Calculated properties

[DFT-LDA] TiSeTe, sheet, +1% uniaxial strain along a shortest lattice vector (remark: doubtful): electron work function = 5.2 eV
[rigid-ion Morse (force field)] ScAlO3 [R3], -1% biaxial strain in the (0001) plane: volume = 10 Å^3/atom; vs experiment: unstrained ScAlO3 (Pnma): volume = 9.30 Å³/atom (293 K, diffraction)